At the r²SCAN+rVV10 level, AlBN2 (Pmm2) (at 4 GPa) shows a lattice parameter a of 2.738 Å, a b of 5.802 Å, a cell parameter along the c axis of 4.984 Å, a calculated density of 2.760 g/cm³, a mean distance to the closest neighbouring atom of 1.529 Å and a shortest Al nearest-neighbour distance of 1.720 Å.

According to DFT (r2SCAN), Mn8CoNi3Al4 (P-43m) (+1.6% uniaxial strain along [110]) (remark: doubtful: the cells may be in different spin or electronic states, so their differences needn't come from the stated change) has a DOS within ~0.4 eV of E_F of 0.690 states/eV per atom, a spin polarization near E_F of -38.85 % and a largest atomic spin magnetic moment of 3.355 μB.

At the DFT-PBEsol level, Mn2N (P-31m) shows a calculated VBM–CBM gap of 0.00 eV.

At the hybrid DFT (HSE06) level, Be2AsN3 (Cmc21) (on the lattice of Be2PN3) shows a calculated VBM–CBM gap of 5.46 eV.

According to rev-vdW-DF2, ordered HfSe1.25S0.75 (Pm, monoclinic) has a calculated E_g^dir of 0.621 eV.

At the r²SCAN+SOC level, MnSi (Pm-3m) shows a DOS within ~0.2 eV of E_F of 0.906 states/eV per atom.

At the r²SCAN+D3(BJ) level, ordered GeS1.5Se0.5 (Cm, monoclinic) shows a hole conductivity effective mass (directional harmonic mean) of 1.797 mₑ.

According to TASK, hexagonal LiO (P63/mmc) (+1.5% uniaxial strain along [1-100], other dimensions held) has a calculated E_g^dir of 3.747 eV. As measured, unstrained LiO (P63/mmc) has an optical gap of 3.0 eV (powder, 295 K, UV/Vis diffuse reflectance).

At the r²SCAN+D3(BJ) level, C6H4FN3 (Fdd2, orthorhombic) shows a calculated E_g^dir of 3.533 eV.

According to r²SCAN+D3(BJ), LiH3N3C3Se3Cl (R3m, rhombohedral) (pressure: 8 GPa) has a volume per atom of 14.2 Å^3/atom.

According to DFT-PBEsol, CdGa2PbAs4 (I-42m) has a volume per atom of 26.0 Å^3/atom.

At the DFT (r2SCAN) level, Pd2PtCd2S8 (C2/m) shows a volume per atom of 20.5 Å^3/atom.

According to HSE12, Ba2AuNiSb2 (P-6m2, hexagonal) has a volume per atom of 29.8 Å^3/atom.

According to SCAN, wolframite-type MgWO4 has an electron band mass of 2.22 mₑ.

According to vdW-DF-C09, CuNiO2 (R-3m, rhombohedral) has a DOS within ~0.2 eV of E_F of 0.557 states/eV per atom, an average Fermi velocity of 2.162 10⁵ m/s, a spin polarization near E_F of 78.71 % and a largest atomic spin magnetic moment of 0.758 μB.

According to DFT-PBEsol, Cd2SnPbP3As (P1, triclinic) has a volume per atom of 26.5 Å^3/atom.